First-principles data

Ni3Ga2Ge [P-6m2]; r²SCAN; energy of formation: -0.4 eV per atom
RbAgFeF6 [Imma], couplings: orders-hse06, transition: Néel, kelvin: 300; UppASD on a fit to orders in HSE06; frequency of the highest magnons at 300 K: 183 THz; Néel temperature that the spin dynamics takes: 901 K
rutile F₂Mg; diffusion Monte Carlo on cohesion (with LDA's fixed nodes, against r2SCAN+rVV10); correction by diffusion Monte Carlo to the cohesive energy: -0.08 eV per atom
3R-CuGaO₂; r²SCAN; volume: 11 Å³ per atom [experiment: volume = 11.32 Å³/atom (diffraction)]
InSc₃Se₆ [C2/m]; r2SCAN+rVV10; energy of formation: -1.6 eV per atom
Bi₂Se₅Si [P1̄]; r2SCAN+rVV10; volume: 28 Å³ per atom
BCoNb [P6̄2m], compare: mixture; PBEsol against the same mixture relaxed again; energy in PBEsol above the mixture of its competing phases: -46 meV per atom
O₃Tl₂ [Ia3̄]; r²SCAN; volume: 15 Å³ per atom [experiment: volume = 14.61 Å³/atom (diffraction)]